First-principles data

1. Mg7Sc5Ti6S24 in P-3m1: r2SCAN density 2.79 g/cm³, cohesive energy 4.90 eV/atom, states at Fermi level 0.082 per eV per atom
2. Sc2SbTe5 in P2/m: r2SCAN+rVV10 energy of formation -0.9 eV/atom
3. LiCa4AuSi2 in I4/mcm: r2SCAN net moment 0.0 μB/atom
4. Bi2SO5 in P-1: r2SCAN+rVV10 density 7.62 g/cm³, energy above competing phases 26 meV/atom, cohesive energy 4.26 eV/atom
5. Mn3Zn2Ge5 in Cmcm: r2SCAN volume 17 Å³/atom
6. K2NaFe3O6 in Cmc21: r2SCAN+U density 3.14 g/cm³, energy above competing phases 105 meV/atom
7. LiAgGeO2 in P21/c: r2SCAN density 5.41 g/cm³, energy above competing phases 80 meV/atom, cohesive energy 4.27 eV/atom, states at Fermi level 0.07 per eV per atom
8. Zn2Sn2As3P in Pc: r2SCAN+rVV10 net moment 0.0 μB/atom
9. Sb2B3N3Te2Br2 in P321: diffusion Monte Carlo on cohesion (with LDA's fixed nodes) cohesive energy by diffusion Monte Carlo 4.66 eV per atom
10. tricobalt boride in Cmcm, (131) slab: r2SCAN work function 4.7 eV
11. ZrNiCu2 in Pnma: r2SCAN volume 14 Å³/atom
12. YCuTeS in Pnma: r2SCAN+rVV10 calculated band gap 1.2 eV
13. LiCuIn2Te4 in Pc: r2SCAN+rVV10 mass that the first step takes up as O2 3.9 %
14. K4Ag18Te11 in Fm-3m: r2SCAN+rVV10 energy of formation -0.3 eV/atom
15. Cu5Si2 in P21/m: r2SCAN energy of formation 0.0 eV/atom
16. WMn3Al4Si4 in P4/mmm: r2SCAN (remark: the magnetic order is undecided) largest atomic moment 2.85 μB, magnetisation 0.17 T, size of the spin polarisation at Fermi level 37 %, lead of parallel spins over the best other order 0.0 meV per magnetic atom
17. BiInWSe5 in Pca21: r2SCAN+rVV10 (remark: the magnetic order is undecided) largest atomic moment 1.41 μB, magnetisation 0.11 T, size of the spin polarisation at Fermi level 97 %, lead of parallel spins over the best other order 0.0 meV per magnetic atom
18. ScNiAs in F-43m: r2SCAN relative energy of the ZrBeSi-type form 54 meV per atom
19. Th2FeRuC2H2 in Pmmm: r2SCAN energy of formation -0.4 eV/atom
20. ZrTi2Nb in P6/mmm: r2SCAN largest atomic moment 0.72 μB, magnetisation 0.00 T, size of the spin polarisation at Fermi level 0.00 %
21. silver gallium oxide in I-42d: r2SCANh calculated least direct gap 1.46 eV, density 6.46 g/cm³, energy above competing phases 72 meV/atom; vs measured: AgGaO2 (Pna21): band gap = 2.2 eV (powder)
22. MnNbP2O6 in P1: r2SCAN+U+rVV10 energy of formation -2.3 eV/atom
23. LaMgSi2 in P-3m1: r2SCAN density 3.87 g/cm³, energy above competing phases 150 meV/atom, cohesive energy 4.22 eV/atom, states at Fermi level 0.33 per eV per atom
24. CaFe4C3 in P4/mmm, double counting: fixed, bands: pbesol, kelvin: 600: PBEsol+DMFT at 600 K with a fixed double counting magnetic ions' share of the states at the poorer edge of the gap by DMFT, taken as 0 if there is no gap or a wide band sets it 0.00 %